{"formula": "P", "case": "nanosheet, biaxial in-plane strain ε = -0.8%", "xc": "revPBE", "remark": "without LO-TO splitting", "highest phonon wavenumber at q = 0 (without LO–TO splitting) [cm⁻¹]": 461}
{"formula": "orthorhombic PbF₂", "xc": "r²SCAN", "remark": "without LO-TO splitting", "highest phonon wavenumber at q = 0 (without LO–TO splitting) [cm⁻¹]": 357, "experiment": "PbF2 (Fm-3m): highest zone-centre phonon = 257 cm⁻¹ (300 K, Raman scattering)"}
{"formula": "trigonal CdHgBe₂S₄", "sg": "P3m1, trigonal", "xc": "PET-OMat-S (machine-learned potential)", "remark": "without LO-TO splitting", "highest phonon wavenumber at q = 0 (without LO–TO splitting) [cm⁻¹]": 606}
{"formula": "orthorhombic HfTaSi", "sg": "Ima2, orthorhombic", "xc": "PET-OMAD-S (machine-learned potential)", "remark": "without LO-TO splitting", "highest phonon wavenumber at q = 0 (without LO–TO splitting) [cm⁻¹]": 376}